Computed values

| Compound | Symmetry | System | Method | Remark | Result | experimental value |
|---|---|---|---|---|---|---|
| PtRb2 | Fm-3m, no. 225 | on the lattice of K2Pt | LDA | - | calculated band gap 1.63 eV | - |
| SnO2 | I-4, no. 82 | - | HSE06+BSE | - | binding energy of the lowest direct exciton 1.201 eV; energy of the lowest bright exciton 2.954 eV; refractive index at 589 nm with excitons 1.808 | SnO2 (P42/mnm): exciton binding = 0.03 eV (from the exciton spectra), refractive index = 1.997 (at 589 nm) |
| ZrRhPdPt | Pmmm | - | PBEsol | - | transverse speed of sound in a polycrystal 2.876 km/s; elastic Debye temperature 383.6 K | - |
| InK3Cl6 | R-3, no. 148 | - | BLYP | - | electron effective mass 0.81 electron masses | - |
| NbPt2Al | P4/mmm | - | HSE06 | - | bulk modulus 232 GPa | - |
| Au3As | Pm-3m, no. 221 | - | r2SCAN+SOC | - | volume 29.0 Å³ per atom | - |
| In3Zr | I4/mmm, no. 139 | +2.4% biaxial strain in the (001) plane, other dimensions held | LDA | without LO-TO splitting | highest zone-center phonon 167 cm⁻¹ | - |
| PbSnAu2Ag2O4 | C2, no. 5 | +0.5% biaxial strain in the (001) plane | HSE06 | - | calculated smallest direct gap 1.844 eV | - |
| LaSF | R-3m, no. 166 | - | HSE06 | - | calculated band gap 3.79 eV | LaSF (P4/nmm): band gap = 2.71 eV (powder, diffuse reflectance) |
| In6P3SbAs2 | Cm, no. 8 | - | r2SCAN | - | formation energy -0.33 eV per atom | - |
| SnCu3Sr2 | R-3m, no. 166 | - | PET-OMat-S (machine-learned potential) | without LO-TO splitting | highest zone-center phonon 153 cm⁻¹ | - |
| As4Se5 | P21/m, no. 11 | at 6 GPa | HSE06+D3(BJ) | - | lowest optical phonon at the zone centre (negative if imaginary) 27.25 cm⁻¹ | - |
| Al5AgPd4 | P4/mmm, no. 123 | - | OFR2 | - | density of states within about 0.2 eV of the Fermi level 0.291 states/eV per atom | - |
| Sc5BN6 | P2/m, no. 10 | - | r2SCAN | - | hole mass (harmonic mean over directions) 0.406 m_e | - |
| tetragonal BaO2 | - | +0.75% uniaxial strain along [110] | PBEsol | - | lowest optical phonon at the zone centre (negative if imaginary) 145.7 cm⁻¹ | - |
| ordered Ba0.5Sr0.5Cl2 | P4/nmm, no. 129 | 2 + 2 superlattice | r2SCAN | - | density 3.307 g/cm³; mean distance to the nearest neighbour 3.090 Å; lattice constant a 5.058 Å; lattice constant c 14.39 Å; mean distance from Sr to its 8 nearest neighbours 3.063 Å; mean distance from Ba to its 8 nearest neighbours 3.146 Å | - |
| CuNi3 | I4/mmm, no. 139 | - | r2SCAN | - | magnetic moment 0.48 μB per atom | - |
| SiC2As4 | Pn-3m, no. 224 | - | PET-MAD-S 1.6 (machine-learned potential) | without LO-TO splitting | highest zone-center phonon 1111 cm⁻¹ | - |
| Al3CuIr2Y3 | P-62m, no. 189 | on the lattice of Y3Ni2CuAl3 | PBEsol | - | resistivity from phonons at 300 K (in the basal plane) 48.27 μΩ cm; resistivity from phonons at 300 K (along c) 13.42 μΩ cm; electron-phonon coupling constant λ 0.411; electrons' mean free path at 300 K 6.102 nm | - |
| PtHfS2 | R-3m, no. 166 | - | r2SCAN+SOC | - | density of states within about 0.2 eV of the Fermi level 0.611 states/eV per atom; mean Fermi velocity 3.199 10⁵ m/s | - |
| NaSbSe2 | R-3m, no. 166 | +0.75% biaxial strain in the (11-20) plane | HSE06 | - | volume 26.1 Å³ per atom | - |
| WInAl2 | I4/mmm | - | LDA | - | calculated band gap 0.00 eV | - |
| Ca2Os2Ge2C | C2/m | +3.6% shear strain between [010] and [001] | PET-OMAD-S (machine-learned potential) | - | energy relative to the unstrained cell 4.018 meV/atom; shear stress 2.013 GPa | - |
| TaZr2Se4Te2 | C2/m, no. 12 | - | r2SCAN+D3(BJ) | - | calculated band gap 0.00 eV | - |